Computed values

Q: What does r²SCAN give for Ba2Ag3Se2Te2 in I4/mmm, #139?
A: The a-axis length is 5.375 angstrom, the lattice parameter c is 18.77 angstrom, the calculated density is 6.192 g cm⁻³ and the mean nearest-neighbour (NN) spacing is 2.903 angstrom.

Task: estimate the r²SCAN result for HfAuZn4 in P6/mmm, #191 (-0.8% uniaxial strain along [0001]).
Answer: a-axis length 4.316 angstrom, lattice parameter c 5.832 angstrom, calculated density 11.24 g cm⁻³, mean nearest-neighbour (NN) spacing 2.624 angstrom, d_min(Zn–first shell) 2.492 angstrom and distance from Zn to its farthest first-shell neighbor 2.492 angstrom

Task: estimate the rev-vdW-DF2 result for NiC2N2SeS in Cm, #8 (spins parallel).
Answer: a-axis length 10.51 angstrom, unit-cell parameter b 3.694 angstrom, lattice parameter c 6.013 angstrom, calculated density 3.212 g cm⁻³ and mean nearest-neighbour (NN) spacing 1.438 angstrom

Q: What does HSE give for MgCd2Hg2Te5 in Imm2, #44 (+4.5% biaxial strain in the (001) plane)?
A: The a-axis length is 4.842 angstrom, the unit-cell parameter b is 4.842 angstrom, the lattice parameter c is 30.61 angstrom, the calculated density is 5.962 g cm⁻³, the mean nearest-neighbour (NN) spacing is 2.858 angstrom and the d_min(Mg–first shell) is 2.826 angstrom.

Q: What does r2SCAN+rVV10 give for ZrWS3Se in Pm (+1.5% uniaxial strain along [001])?
A: The a-axis length is 5.970 angstrom, the unit-cell parameter b is 3.431 angstrom, the lattice parameter c is 6.092 angstrom, the calculated density is 5.992 g cm⁻³, the mean nearest-neighbour (NN) spacing is 2.479 angstrom and the d_min(W–first shell) is 2.440 angstrom.

Task: estimate the r²SCAN result for wadsleyite-type Zn2SiO4 (-1.2% biaxial strain in the (100) plane).
Answer: a-axis length 5.807 angstrom, unit-cell parameter b 11.38 angstrom, lattice parameter c 8.294 angstrom, calculated density 5.402 g cm⁻³, mean nearest-neighbour (NN) spacing 1.787 angstrom and d_min(Si–first shell) 1.634 angstrom
As measured, Zn2SiO4 (Imma) has a = 5.74, b = 11.507, c = 8.396 Å (diffraction, on the paper's own axes). As measured, unstrained Zn2SiO4 (beta (modified spinel), Imma) has a density of 5.34 g/cm³.

Task: estimate the r²SCAN result for Bi2InO4F in C2/m, #12 (+0.8% biaxial strain in the (001) plane).
Answer: a-axis length 10.72 angstrom, unit-cell parameter b 3.454 angstrom, lattice parameter c 6.790 angstrom, calculated density 8.988 g cm⁻³, mean nearest-neighbour (NN) spacing 2.276 angstrom and d_min(O–first shell) 2.199 angstrom

Q: What does GGA-PBEsol give for AlCrRh4Ga2 in P4/mmm (at 9 GPa)?
A: The a-axis length is 4.166 angstrom, the lattice parameter c is 5.901 angstrom, the calculated density is 10.21 g cm⁻³, the mean nearest-neighbour (NN) spacing is 2.547 angstrom, the d_min(Al–first shell) is 2.542 angstrom and the distance from Al to its farthest first-shell neighbor is 2.542 angstrom.

Q: What does r²SCAN give for In2PAs in P3m1, #156?
A: The a-axis length is 4.238 angstrom, the lattice parameter c is 13.93 angstrom, the calculated density is 5.143 g cm⁻³ and the mean nearest-neighbour (NN) spacing is 2.588 angstrom.

Task: estimate the r²SCAN result for In5AsSb4 in R3m, #160.
Answer: a-axis length 4.577 angstrom, lattice parameter c 56.03 angstrom, calculated density 5.568 g cm⁻³, mean nearest-neighbour (NN) spacing 2.778 angstrom, d_min(Sb–first shell) 2.817 angstrom and distance from Sb to its farthest first-shell neighbor 2.847 angstrom

Q: What does r²SCAN give for HfTi2Ga4 in Immm, #71 (at 8 GPa)?
A: The a-axis length is 3.100 angstrom, the unit-cell parameter b is 4.038 angstrom, the lattice parameter c is 17.31 angstrom, the calculated density is 8.476 g cm⁻³, the mean nearest-neighbour (NN) spacing is 2.540 angstrom and the d_min(Hf–first shell) is 2.821 angstrom.

Q: What does r²SCAN give for ZnSbP in P3m1, #156?
A: The a-axis length is 3.740 angstrom, the lattice parameter c is 4.960 angstrom, the calculated density is 6.028 g cm⁻³ and the mean nearest-neighbour (NN) spacing is 2.595 angstrom.

Q: What does rev-vdW-DF2 give for HfZrTi2Se2Te6 in Pm, #6?
A: The a-axis length is 6.581 angstrom, the unit-cell parameter b is 3.784 angstrom, the lattice parameter c is 13.01 angstrom, the calculated density is 6.607 g cm⁻³, the mean nearest-neighbour (NN) spacing is 2.701 angstrom and the conventional unit-cell parameter β is 90.03 °.

Q: What does GGA-PBEsol give for Pr2O3 in P-3m1, #164?
A: The a-axis length is 3.780 angstrom, the lattice parameter c is 5.858 angstrom, the calculated density is 7.554 g cm⁻³, the mean nearest-neighbour (NN) spacing is 2.342 angstrom, the d_min(O–first shell) is 2.277 angstrom and the distance from O to its farthest first-shell neighbor is 2.604 angstrom.
In the lab, Pr2O3 (P-3m1) shows a = 3.85, c = 6 Å (A-type (hexagonal La2O3 type)) and a density of 7.07 g/cm³ (hexagonal, printed as relative density).

Q: What does r2SCAN+D3(BJ) give for C14H12O8S4 in P-1, #2 (+2.4% uniaxial strain along [100])?
A: The a-axis length is 7.023 angstrom, the unit-cell parameter b is 7.690 angstrom, the lattice parameter c is 8.351 angstrom, the calculated density is 1.715 g cm⁻³, the mean nearest-neighbour (NN) spacing is 1.249 angstrom and the d_min(H–first shell) is 1.086 angstrom.
When C14H12O8S4 (P-1) is measured, a = 6.867, b = 7.878, c = 8.434 Å (single crystal, 100 K, single-crystal X-ray diffraction, on the paper's own axes).

Task: estimate the GGA-PBEsol result for AlGaN2 in P3m1 (-2.4% uniaxial strain along [0001]).
Answer: a-axis length 3.162 angstrom, lattice parameter c 4.973 angstrom, calculated density 4.808 g cm⁻³, mean nearest-neighbour (NN) spacing 1.898 angstrom, d_min(N–first shell) 1.881 angstrom and distance from N to its farthest first-shell neighbor 1.941 angstrom

Task: estimate the r²SCAN result for Nb3Mo13 in Amm2, #38 (at 20 GPa).
Answer: a-axis length 8.775 angstrom, unit-cell parameter b 6.218 angstrom, lattice parameter c 8.771 angstrom, calculated density 10.59 g cm⁻³, mean nearest-neighbour (NN) spacing 2.676 angstrom and d_min(Mo–first shell) 2.669 angstrom

Q: What does r²SCAN give for NiAs-type TiTe in P6_3/mmc, #194 (at 3 GPa)?
A: The a-axis length is 3.651 angstrom, the lattice parameter c is 7.158 angstrom, the calculated density is 7.051 g cm⁻³, the mean nearest-neighbour (NN) spacing is 2.765 angstrom, the d_min(Ti–first shell) is 2.765 angstrom and the distance from Ti to its farthest first-shell neighbor is 2.765 angstrom.
Experimentally, TiTe (P63/mmc) at ambient pressure has a = 3.834, c = 6.39 Å (diffraction).

Task: estimate the HSE06+D3 result for PICl6 in P-42_1m, #113 (at 8 GPa).
Answer: a-axis length 8.377 angstrom, lattice parameter c 5.185 angstrom, calculated density 3.382 g cm⁻³, mean nearest-neighbour (NN) spacing 2.133 angstrom, d_min(I–first shell) 2.482 angstrom and distance from I to its farthest first-shell neighbor 2.482 angstrom
In the lab, PICl6 (tetragonal, P-421m) at ambient pressure shows a density of 2.53 g/cm³ (single crystal, X-ray density from lattice constants, X-ray diffraction). In the lab, PICl6 (P-421m) at ambient pressure shows a = 9.26, c = 5.68 Å (crystal structure determination).

Q: What does r²SCAN give for Rb4PtAs2 in R-3m (at 3 GPa)?
A: The a-axis length is 5.614 angstrom, the lattice parameter c is 26.88 angstrom, the calculated density is 4.663 g cm⁻³, the mean nearest-neighbour (NN) spacing is 2.918 angstrom, the d_min(Pt–first shell) is 2.327 angstrom and the distance from Pt to its farthest first-shell neighbor is 2.327 angstrom.

Q: What does GGA-PBEsol give for VMo2S4 in C2/m, #12 (+1.2% uniaxial strain along [001])?
A: The a-axis length is 12.50 angstrom, the unit-cell parameter b is 3.146 angstrom, the lattice parameter c is 6.030 angstrom, the calculated density is 5.713 g cm⁻³, the mean nearest-neighbour (NN) spacing is 2.373 angstrom and the d_min(S–first shell) is 2.365 angstrom.

Task: estimate the HSE result for Ba5BiSbO2 in Cm.
Answer: a-axis length 14.32 angstrom, unit-cell parameter b 5.606 angstrom, lattice parameter c 8.084 angstrom, calculated density 5.593 g cm⁻³, mean nearest-neighbour (NN) spacing 2.745 angstrom and conventional unit-cell parameter β 106.3 °

Task: estimate the HSE result for Cu6TaVTe8 in P-4m2, #115.
Answer: a-axis length 8.474 angstrom, lattice parameter c 5.990 angstrom, calculated density 6.308 g cm⁻³, mean nearest-neighbour (NN) spacing 2.576 angstrom, d_min(Ta–first shell) 2.639 angstrom and distance from Ta to its farthest first-shell neighbor 2.995 angstrom

Q: What does r²SCAN give for La2PdAs2 in P63/mmc (+3% biaxial strain in the (0001) plane)?
A: The a-axis length is 4.531 angstrom, the lattice parameter c is 14.77 angstrom, the calculated density is 6.754 g cm⁻³, the mean nearest-neighbour (NN) spacing is 2.933 angstrom, the d_min(La–first shell) is 3.145 angstrom and the distance from La to its farthest first-shell neighbor is 3.261 angstrom.